A neutral indium antisite on the aluminum site (site 2 of 3) in Sc$_{2}$InAl$_{3}$N$_{6}$ (No. 8) (36-site supercell) was studied in r2SCAN meta-GGA, where its mean radial shift ⟨Δr⟩ of the defect's first neighbours (negative if inward) equals 0.127 Å and its maximum atomic displacement in the host lattice equals 0.203 Å. As measured, MoSe2 (P63/mmc) has a smallest direct gap of 1.54 eV (spectroscopic ellipsometry). Within HSE06@PBE, 3R-MoSe$_{2}$ (No. 160) is found to have a calculated direct band gap of 1.929 eV. Within PBE+D4, BAlAsBi (11$\bar{2}$0) (No. 160) (3.9 Å thick film) is found to have an EA of 3.9 eV. In the lab, ZrO2 (monoclinic, P21/c) shows a mean surface energy of 2.9 J/m² (surface enthalpy, hydrated surface, averaged over facets, calorimetry on nanoparticles). The (010) surface of monoclinic ZrO2 (P21/c) (5.2 Å film) was studied in r2SCAN meta-GGA, where its surface formation energy equals 2.5 J/m^2.